Computed values

At the GW (G0W0@r2SCAN) level, CsAgCdS2 (cesium silver cadmium sulfide) (space group I-4m2, no. 119) shows a theoretical E_g of 2.2 eV. Experimentally, CsAgCdS2 (alloy, I4/mmm) has a band gap of 2.42 eV (diffuse reflectance).
According to PBEsol+DMFT, the Cr-Ni-Sn compound CrNiSn (space group F-43m, no. 216) (remark: not the ground state) has a largest lasting magnetic moment of any d shell in the paramagnetic regime of 3.478 Bohr magnetons and a largest unscreened (instantaneous) d-shell local moment of 3.746 Bohr magnetons.